First-principles data

Compound, Space group, System, Theory, Remark, Result, experimental value
tetragonal Cu2HgPbS4, #121, "biaxial ε∥ = +2%, (001) plane", PBEsol, -, N(E) within ~0.2 eV of EF 0.292 states/eV per atom; strain-induced change in total energy 3.039 meV per atom; ⟨σ∥⟩ (tension positive) 1.128 GPa, -
kesterite-type Cu2ZnSnSe4, -, external pressure of 3 GPa, r2SCAN, -, mean atomic volume 22 Å³ per atom, Cu2ZnSnSe4 (I-42m) at ambient pressure: volume = 22.93 Å³/atom (diffraction)
tetragonal NiCu2, #139, "ε_[110] = -2.4%, uniaxial", AM05, -, N(E) within ~0.2 eV of EF 0.655 states/eV per atom; average vF 4.536 10⁵ m/s; strain-induced change in total energy 1.782 meV per atom; uniaxial tensile stress (negative in compression) -2.154 GPa, -
Ga4PN2Sb, R3m, -, PBEsol, "doubtful: the cells may differ in a second way, such as a distortion that only some of them made, so their differences needn't come from the stated change", N(E) within ~0.2 eV of EF 0.206 states/eV per atom, -
Hf4C2SiSn, P-6m2, -, PBEsol, -, bulk modulus B0 161 GPa, -
MoAs, P-6m2, on the lattice of MoP, PBEsol, -, N(E) within ~0.2 eV of EF 0.386 states/eV per atom; average vF 6.199 10⁵ m/s, -
Zr2PtPd, Cmmm, on the lattice of Ti2PtPd, r²SCAN+rVV10, -, N(E) within ~0.2 eV of EF 0.706 states/eV per atom; average vF 6.134 10⁵ m/s, -
trigonal Rb2InScS4, #164, -, r2SCAN, -, formation enthalpy -1.6 eV atom⁻¹, -
orthorhombic ordered HgSe0.75S0.25, #38, external pressure of 1 GPa, Stillinger-Weber (force field), -, lowest Γ-point phonon frequency excluding acoustic modes (imaginary reported as negative) 16.09 cm⁻¹, -
InMnGaF6, P312, -1.5% biaxial strain in the (0001) plane, HSE06, -, lowest Γ-point phonon frequency excluding acoustic modes (imaginary reported as negative) 48.84 cm⁻¹, -
trigonal YScAu2Ge2, #156, "+1.6% equibiaxial strain in (0001), other strain components zero", r2SCAN, without LO-TO splitting, highest optical phonon frequency at Γ 225 cm⁻¹, -
orthorhombic Ge2N2O, #36, -, PBEsol, without LO-TO splitting, highest optical phonon frequency at Γ 882 cm⁻¹, -
trigonal SrInSiH, #156, -, LDA, -, calculated Eg 0.4 eV, -
trigonal Ra2ZnF6, #164, -, PBEsol, -, "elastic constant C33 110.8 GPa; elastic constant C44 34.05 GPa; Poisson's ratio from the Hill-averaged bulk and shear moduli 0.311; longitudinal sound velocity vl (polycrystalline) 3.892 km s⁻¹; speed of sound (shear waves, polycrystal) 2.037 km s⁻¹; θD from the mean sound velocity 273.9 K", -
BaPdTe, I41md, -, PBEsol, without LO-TO splitting, highest optical phonon frequency at Γ 168 cm⁻¹, -
trigonal SrBiAsO6, #149, "+2.4% equibiaxial strain in (0001), other strain components zero", PET-OMAD-S (machine-learned potential), -, lowest Γ-point phonon frequency excluding acoustic modes (imaginary reported as negative) 109.5 cm⁻¹, -
orthorhombic V2W3C5, #38, -, PBEsol, without LO-TO splitting, highest optical phonon frequency at Γ 684 cm⁻¹, -
XA-type Mn2FeAl, -, -, r2SCAN, doubtful, mean atomic volume 13 Å³ per atom, -
TaW4, R-3m, -, LDA, doubtful: it includes the strain energy of another functional's geometry, formation enthalpy -0.1 eV atom⁻¹, -
orthorhombic TaNbGe, #69, -, HISS+SOC, -, mean atomic volume 17 Å³ per atom, -
tetragonal Zr2NbC3, #139, -, r2SCAN, -, bulk resistivity at room temperature 25 uOhm cm, -
CaCuTeF, P4/nmm, +1.5% biaxial strain in the (001) plane, LAK, -, mean atomic volume 20 Å³ per atom, -
Ta4Nb5, P-3m1, -, MACE-MPA-0 (machine-learned potential), -, lowest Γ-point phonon frequency excluding acoustic modes (imaginary reported as negative) 64.13 cm⁻¹, -
trigonal LiInTe2, #164, "ε_[11-20] = +1.5%, uniaxial", HSE06, -, lowest Γ-point phonon frequency excluding acoustic modes (imaginary reported as negative) 82.55 cm⁻¹, -